Simulation summary

CaCdSn4Cu2O8 in I4mm, #107 was studied in DFT-LDA, where its volume equals 14.2 Å³ per atom.
Si4Ge2CSn in P3m1 was studied in PET-MAD-S 1.6 (machine-learned potential), where its volume equals 19.7 Å³ per atom.
Hg3ZnSeSTe2 in Cm, #8 was studied in DFT (PBEsol), where its volume equals 28.8 Å³ per atom.
Ni2ZnGa in P4/mmm was studied in SevenNet-0 (machine-learned potential) (remark: doubtful: it relaxed to a cell whose proportions differ from the given one's by over 8%), where its volume equals 12.3 Å³ per atom.
Within EAM (force field), CoAgCu2 in P-6m2, #187 is found to have a volume of 13.3 Å³ per atom.
TaNbN2 in Amm2, #38 was studied in PET-OMat-S (machine-learned potential), where its volume equals 11.0 Å³ per atom.
Within PET-OMat-S+D3(BJ) (machine-learned potential), Ga2In3As5 in R3m, #160 is found to have a volume of 26.3 Å³ per atom.
defect chalcopyrite CdAl2Se4 in I-4 was studied in DFT (PBEsol), where its volume equals 25.2 Å³ per atom. Experimentally, it has a volume of 25.20 Å³/atom (diffraction).